First-principles data

Rh5Pt2 (I4/mmm), (001) surface by r2SCAN meta-GGA => surface energy 1.8 J/m²
MoCoP2 (P63/mmc, no. 194) by GGA-PBEsol => formation energy -0.7 eV per atom
Ta4ZnB(112) (P4/mcc, no. 124) by r2SCAN meta-GGA => work function 3.9 eV
stannite CuZn2GaS4 by r2SCAN+rVV10 => volume 19 Å³ per atom [lab value: volume 19.03 Å³/atom (299 K, diffraction)]
Mg3BN3 (P63/mmc) by r2SCAN meta-GGA => shear modulus 42 GPa, Young's modulus 110 GPa
Mn3Al9Si(20-21) (P63/mmc, no. 194) by r2SCAN meta-GGA => surface energy 1.5 J/m²
Laves phase KBi2 by r2SCAN+rVV10 => density 7.17 g/cm³, energy above competing phases -41 meV/atom, cohesive energy 2.36 eV/atom, states at Fermi level 0.38 per eV per atom
Ba2Cu2ZrS5 (C2/m, no. 12) by HSE06+D3 => theoretical least direct gap 1.15 eV, theoretical band gap with spin-orbit coupling 0.87 eV, density 5.13 g/cm³, energy above competing phases -30 meV/atom
W6Mo(21-31) (R-3, no. 148) by r2SCAN meta-GGA => work function 4.8 eV
K2Cd(N3)4 (C2/m) by r2SCAN+rVV10 => volume 15 Å³ per atom
Rh18Zn10AlB8 (P4/mbm) by r2SCAN meta-GGA => theoretical band gap 0.0 eV
SrCa4Pd2Sb (I4/mcm), no spin by r2SCAN meta-GGA => formation energy -0.7 eV per atom